Simulation summary

We ran DFT-PBEsol on sodium cadmium fluoride (NaCdF3) (#161) (+1% [11-20] uniaxial strain) and found that its median energy of the optical transitions is 11.11 eV, its energy relative to the unstrained cell is 0.171 meV/atom and its uniaxial stress, positive in tension is 0.534 GPa. We ran optB88-vdW+U+SOC on Ba2UAg2S5 (C2/m) and found that its mean electron effective mass is 0.51 m_e. We ran DFT-r2SCAN on RbIBr6 (#166) (remark: doubtful) and found that its mean electron effective mass is 0.19 m_e. We ran DFT-PBEsol on iron gallium nitride (Fe6Ga2N) (#123) and found that its lattice constant a is 3.703 Å, its lattice constant c is 7.051 Å, its density is 8.389 g/cm³ and its mean distance to the nearest neighbour is 2.150 Å. We ran optB86b-vdW on lanthanum selenide (La3Se4) (#166) (remark: doubtful: it includes the strain energy of another functional's geometry) and found that its formation energy is -1.93 eV/atom. In experiments on La3Se4 (I-43d), the formation enthalpy is -1340 kJ/mol, or -1.984 eV/atom (298 K). When Y2OS2 (P4/nmm) is calculated with rVV10, the shear modulus (Hill average) is 16.71 GPa, the Young's modulus (Hill average) is 46.77 GPa, the elastic constant C11 is 155.8 GPa, the elastic constant C12 is 50.79 GPa, the elastic constant C13 is 42.29 GPa and the elastic constant C33 is 122.1 GPa. We ran HSE12 on magnesium silver phosphide (MgAgP) (#129) and found that its calculated smallest direct gap is 0.377 eV, its hole mass (harmonic mean over directions) is 0.090 m_e, its shear modulus (Hill average) is 39.11 GPa, its Young's modulus (Hill average) is 101.7 GPa, its elastic constant C11 is 145.0 GPa and its elastic constant C12 is 37.71 GPa. We ran DFT-PBEsol on Zr3Co3Zn2Hg (Amm2) (-4.5% biaxial strain in the (001) plane) and found that its longest distance from Zr to its first shell of neighbours is 3.163 Å and its strain normal to the (001) plane is 6.518 %. We ran PBEsol+DMFT on intermetallic InMo (#129) and found that its largest lasting moment of a d shell in the paramagnet is 0.080 μB, its largest instantaneous moment of a d shell is 1.764 μB and its mass enhancement of the quasiparticles is 1.108. We ran DFT-PBEsol on intermetallic Ag8Cu (#12) (biaxial ε_∥ = +4.5%, (100) plane) and found that its calculated band gap is 0.00 eV. We ran SevenNet-l3i5 (machine-learned potential) on hafnium silver silicide (HfAgSi2) (#129) and found that its formation energy is -0.29 eV/atom. When palladium mercury oxide (Pd4HgO8) (#166) is calculated with DFT-r2SCAN, the density is 6.614 g/cm³, the mean distance to the nearest neighbour is 2.067 Å, the lattice constant a is 6.158 Å, the lattice constant c is 17.30 Å and the mean distance from the Hg site to its 6 nearest neighbours is 2.509 Å. When ordered Hg0.25Zn0.75Se (#115) is calculated with Stillinger-Weber (force field), the lowest optical phonon at the zone centre (negative if imaginary) is 52.28 cm⁻¹. We ran DFT-HSE06 on AlGa3PAs2Sb (P1) and found that its calculated smallest direct gap is 1.425 eV and its hole mass (harmonic mean over directions) is 0.186 m_e. We ran DFT-PBEsol on lead tin titanium oxide (Pb2SnTiO6) (#123) and found that its onset of strong absorption (10 per μm) is 3.131 eV, its reflectance at 589 nm is 25.04 %, its refractive index at 589 nm is 3.003, its extinction coefficient at 589 nm is 0.004, its refractive index at 193 nm is 2.119 and its extinction coefficient at 193 nm is 1.958. We ran r²SCAN+D3(BJ)+SOC on yttrium tantalum sulfide (YTaS4) (#10) and found that its formation energy is -1.64 eV/atom. When intermetallic Ni2Cu2Sn3 (#38) is calculated with DFT-r2SCAN, the volume is 16.9 Å³/atom. When magnesium gold indium sulfide (Mg2AuInS4) (#121) is calculated with PET-MAD-S 1.6 (machine-learned potential) (remark: without LO-TO splitting), the highest zone-center phonon frequency is 346 cm-1. We ran DFT-r2SCAN on Pt5Al7 (Amm2) and found that its formation energy is -0.78 eV/atom. We ran r²SCAN+D3(BJ) on Pd3TeS3Se2 (#156) and found that its density is 6.819 g/cm³, its mean distance to the nearest neighbour is 2.480 Å, its lattice constant a is 3.712 Å, its lattice constant c is 14.31 Å and its mean distance from the Pd site to its 6 nearest neighbours is 2.496 Å. We ran LDA+SOC on Ni2GeO4 (Fd-3m) (-1.5% uniaxial strain along [110]) and found that its largest spin moment on one atom is 1.513 μB and its largest orbital moment on one atom, in size is 0.172 μB. Experiment gives unstrained Ni2GeO4 (spinel, Fd-3m) an ordered moment of 2.2 μB (for Ni, neutron diffraction). We ran DFT-r2SCAN on H-type lanthanum pyrosilicate (+0.8% [010] uniaxial strain) and found that its energy relative to the unstrained cell is 0.393 meV/atom and its uniaxial stress, positive in tension is 1.176 GPa. When CBrN (#59) is calculated with r²SCAN+D3(BJ), the volume is 21.6 Å³/atom. When intermetallic Co2Pt (#164) (biaxial ε_∥ = -1%, (0001) plane) is calculated with PBEsol+SOC, the net magnetic moment is 1.20 μB/atom.